Calculations on the Co1 Fe5 Ni4(110) surface [P2/m, No. 10] (8.5 Å thin film) with GGA-PBEsol yield a theoretical band gap of 0.0 eV.

With LDA, we obtain for SiTiN2 [R-3m] a theoretical band gap of 0.0 eV.

With mBJ, we obtain for cubic CdSe [F4̄3m, No. 216] a theoretical band gap of 1.9 eV. Measurements on CdSe (F-43m) find a band gap of 1.7 eV (zincblende, 300 K).

With LDA, we obtain for an ultrathin sheet of Hf1 S5 Se1 Sn2 [Cm, No. 8] (number of layers: 1) a theoretical band gap of 0.7 eV.

Calculations on the ordered Mg₀.₅Zn₀.₅F₂(100) surface [Cmmm, No. 65] (13.4 Å thin film) with HSE06@PBE yield a theoretical band gap of 6.6 eV.

Calculations on ordered Ge₀.₂₅Si₀.₇₅ [P2/m, No. 10] with HSE06@PBE yield a theoretical band gap of 1.0 eV.

With WC, we obtain for the Mo1 Si6 W2(001) surface [C222, No. 21] (6.6 Å thin film) a theoretical band gap of 0.0 eV.

Calculations on Re1 S6 Se2 W3 [P3m1, No. 156] with HSE yield a theoretical band gap of 0.0 eV.

With GGA-PBEsol, we obtain for the Pb4 Se5 Sn1(112̄0) surface [R3̄m, No. 166] (6.4 Å thin film) a theoretical band gap of 0.0 eV.

Calculations on MgGeO3 [C2/m] with GGA-PBEsol yield a theoretical band gap of 2.8 eV. Experimentally, MgGeO3 (Pbca) has an optical gap of 5.68 eV (polycrystal, 295 K, diffuse reflectance).

Calculations on the As2 In3 Sb1(112̄0) surface [P3m1, No. 156] (8.8 Å thin film) with HSE03 yield a theoretical band gap of 1.2 eV.

Calculations on Ca3 H2 I4 [I4/mmm, No. 139] with r²SCAN yield a theoretical band gap of 3.0 eV.

Calculations on Mg1 O1 [Fm3̄m, No. 225] with GGA-PBE yield a theoretical band gap of 4.5 eV. When it is measured, the band gap is 7.8 eV (magnesia).

With HSE06@PBE, we obtain for alpha-LiSiNO a theoretical band gap of 6.9 eV.

With MS2, we obtain for ordered Al₀.₅Ga₀.₅As [Cm, No. 8] a theoretical band gap of 1.5 eV.

Calculations on the rock-salt PbSe(110) surface [Fm3̄m, No. 225] (11.0 Å thin film) with HSE yield a theoretical band gap of 0.5 eV. Measurements on bulk PbSe (NaCl type, Fm-3m) find a band gap of 0.26 eV (at L).

Calculations on Cs2KScV2O8 [P3m1] with GGA-PBE yield a theoretical band gap of 3.1 eV.

With HSE06@PBE, we obtain for ordered Si₀.₅Ge₀.₅O₂ [P6₃mc, No. 186] a theoretical band gap of 5.8 eV.

Calculations on the zinc-blende CdTe(110) surface (9.4 Å thin film) with GGA-PBE yield a theoretical band gap of 1.4 eV. In experiments on bulk CdTe (zinc blende, F-43m), the band gap is 1.5 eV.

Calculations on the O5 Ta2(010) surface [Cmmm, No. 65] (19.5 Å thin film) with RPBE yield a theoretical band gap of 1.0 eV. Measurements on bulk O5 Ta2 (phase not stated) find a band gap of 4.0 eV.

Calculations on the theta-Al₂O₃(110) surface [C2/m, No. 12] (8.6 Å thin film) with HSE06@PBE yield a theoretical band gap of 4.9 eV. Experimentally, bulk Al2O3 (θ, C2/m) has a band gap of 7.4 eV.

Calculations on C3 Hf1 Ta2 [I4/mmm, No. 139] with vdW-DF-cx yield a theoretical band gap of 0.0 eV.

With GGA-PBEsol, we obtain for Ag1 Al4 Ga2 Hf4 Zn1 [P1̄, No. 2] a theoretical band gap of 0.0 eV.

Calculations on ordered Mg₀.₂₅Cd₀.₇₅S₀.₅Se₀.₅ [Cm, No. 8] with HSE06@PBE yield a theoretical band gap of 2.1 eV.